Computed values

Crystal; Space group; System; Theory; Remark; Result; experimental value
ordered Mg₀.₄Zn₀.₆O; Imm2, no. 44; -2.25% (001) biaxial strain, out-of-plane dimension fixed; r2SCAN+D3(BJ); doubtful; hole eff. mass (directional harmonic avg.) 0.924 m_e; -
ordered Cd₀.₅Zn₁.₅SnO₃; Pmm2, no. 25; -; PBE+D3(BJ); -; hole eff. mass (directional harmonic avg.) 0.621 m_e; -
S₂Sn; Fd3̄m, no. 227; under uniaxial strain of +1% in the [110] direction; r²SCAN; -; "lowest zone-centre optic mode frequency (negative when imaginary) 63.26 cm^-1; direction-averaged optical dielectric constant 6.363; static refractive index n(0) averaged over directions 2.522"; unstrained S2Sn (P-3m1): electronic permittivity 7.6 (in the basal plane), refractive index 2.85 (in the basal plane)
Cs₂F₁₂Zn₃Zr; R3̄m, no. 166; (0001) plane strained biaxially by +1.2%; GGA-PBE; -; "ΔE vs. the undeformed cell 1.424 meV/atom; mean in-plane stress σ_∥ (positive = tensile) 1.052 GPa"; -
3C-CSi; F4̄3m, no. 216; (001) plane strained biaxially by +3%; SCAN; -; "ΔE vs. the undeformed cell 24.82 meV/atom; mean in-plane stress σ_∥ (positive = tensile) 12.48 GPa"; -
Se₈SnTaTi₂; P2/m, no. 10; -; r2SCAN+D3(BJ); -; "a-axis lattice constant 6.452 Å; length of lattice vector b 3.599 Å; c-axis lattice parameter 12.14 Å; ρ 6.049 g/cm³; ⟨d_NN⟩ 2.583 Å; cell angle beta (conventional cell) 90.38 degrees"; -
ordered Mg₀.₂Zn₀.₈S; R3m, no. 160; -; r²SCAN; -; atomic volume 20.2 Å^3/atom; -
Ce₂O₆Ti; P3̄m1, no. 164; -; GGA-PBEsol; without LO-TO splitting; highest-frequency Γ mode without LO–TO splitting 590 cm^-1; -
Al₂GaN₄Y; Cm, no. 8; in the InGaAl₂N₄ lattice; HSE; -; theoretical bandgap energy 3.64 eV; -
Mn2PBiS6; -; sheet; GGA-PBE; doubtful; electron work function 5.21 eV; -
BeGeN2; P-6m2; -; DFT-LDA; doubtful: it includes the strain energy of another functional's geometry; E_form 0.11 eV/atom; -
CoFe₃; Imm2, no. 44; -; revTPSS; doubtful; "mean density of states in a window of roughly ±0.2 eV centred on E_F 1.396 states/eV per atom; average v_F 2.724 10⁵ m/s"; -
ordered Hf₀.₂₅Zr₀.₅Ti₀.₂₅O₂; Pmm2, no. 25; -; SCAN; doubtful: it includes the strain energy of another functional's geometry; E_form -3.66 eV/atom; -
MoRu; P4/mmm, no. 123; -; DFT-LDA; -; atomic volume 14.1 Å^3/atom; -
K₆S₄Zn; P6₃mc, no. 186; under uniaxial strain of +1.5% in the [112̄0] direction; DFT-LDA; doubtful; hole eff. mass (directional harmonic avg.) 1.224 m_e; -
Na3As-type Li₃P; -; -; GGA-PBE; -; theoretical bandgap energy 0.73 eV; -